Computed values

At the HSE06 hybrid DFT level, the (100) surface of CsBr2 (I4/mmm) (12.2 Å film) shows a computed band gap of 2.56 eV.

At the GW (G0W0 from r²SCAN) level, a thin (010)-oriented layer of TlLi2Cl3 (about 8 Å thick (on the ordered crystal's own axes), with Rb for the outermost Tl) (remark: doubtful) shows a computed band gap of 7.25 eV.

At the evGW0@r²SCAN level, GaAgMg2S4 (Fmm2) shows a computed band gap of 3.69 eV.

At the HSEsol level, BiSrO2Cl (P21/m) shows a computed band gap of 4.65 eV. As measured, BiSrO2Cl (Cmcm) has a band gap of 3.5 eV (powder).

At the HSE06 hybrid DFT level, Ag2GeS2Se (100) (Cmc21) (17.7 Å film) shows a computed band gap of 1.80 eV.

According to HSE06 hybrid DFT, RuBa2LiO6 (Fm-3m) has a computed band gap of 0.00 eV.

At the LDA (VWN) level, CuAg5 (P-3m1) shows a computed band gap of 0.00 eV.

At the HISS level, Zn3Mg2SSe4 (Imm2) shows a computed band gap of 3.25 eV.

According to HISS, a (010) film of Ga2PAs (about 14 Å thick ({11-20} on the underlying hexagonal axes), with Sb for the outermost As) has a computed band gap of 1.35 eV.

At the GGA-PBEsol level, AlInTiHf (I4/mmm) shows a computed band gap of 0.00 eV.

According to HSE06 hybrid DFT, Bi2Sc2La2P (100) (I4/mmm) (7.3 Å film) has a computed band gap of 0.00 eV.

At the GGA-PBEsol level, ZnPdBaSb2 (110) (P4/nmm) (9.5 Å film) shows a computed band gap of 0.00 eV.

According to DFT-LDA, a free-standing 2D crystal of Li2HfCl6 (lithium hafnium chloride) (R-3) (1 layer) has a computed band gap of 3.99 eV.

At the GGA-PBEsol level, CuAgCo2 (11-20) (R-3m) (6.5 Å film) shows a computed band gap of 0.00 eV.

At the HSE06 hybrid DFT level, In2Pd4SnSbBi2 (Cm) shows a computed band gap of 0.00 eV.

At the r²SCAN+rVV10 level, a free-standing 2D crystal of Ga4Se3S (C2/m) (2 layers) shows a computed band gap of 2.08 eV.

At the GGA-PBEsol level, HfAgCuP2 (Cm) shows a computed band gap of 0.00 eV.

At the r2SCAN meta-GGA level, a thin (001)-oriented layer of Zn2Cu2Au2Pd (about 12 Å thick (on the ordered crystal's own axes), with Ag for the outermost Au) shows a computed band gap of 0.00 eV.

At the r2SCAN meta-GGA level, Rb2NbO3F (I4mm) shows a computed band gap of 2.06 eV.

At the WC level, Bi2GaZr3Ta3 (P-62m) shows a computed band gap of 0.00 eV.

According to HSE06 hybrid DFT, MoAl2O6 (P42/mnm) has a computed band gap of 2.32 eV.

At the DFT-LDA level, Ga2In3P5 (100) (I-4m2) (4.0 Å film) shows a computed band gap of 1.34 eV.

According to HSE12s, PdCoLaSb2 (110) (P4/nmm) (4.5 Å film) has a computed band gap of 0.00 eV.

At the HSE06 hybrid DFT level, Pb3MgS2SeTe (I4mm) shows a computed band gap of 1.17 eV.

According to r2SCAN meta-GGA, IrMo3Ta4 (Pmmm) has a computed band gap of 0.00 eV.

At the HSE06 hybrid DFT level, Zn3Cd2Se2Te3 (Cm) shows a computed band gap of 1.73 eV.

According to r²SCAN+D3(BJ), HgCd3S2Te2 (P3m1) (remark: doubtful: the gap is so narrow that the bands may be crossed or inverted) has a computed band gap of 0.13 eV.

At the MS-PBEl level, Ba2SrFeO6 (I4/m) shows a computed band gap of 0.00 eV.

At the r2SCAN meta-GGA level, Cu2HgGeTeS3 (Cm) shows a computed band gap of 0.20 eV.

At the HSE06 hybrid DFT level, Cd2BeO3 (110) (Cmc21) (5.0 Å film) shows a computed band gap of 2.46 eV.

At the GGA-PBEsol level, a thin (100)-oriented layer of AgTiZr (about 9 Å thick, with Cu for the outermost Ag) shows a computed band gap of 0.00 eV.

According to EV93, the (11-20) surface of CdInPSe (R3m) (8.4 Å film) has a computed band gap of 1.66 eV.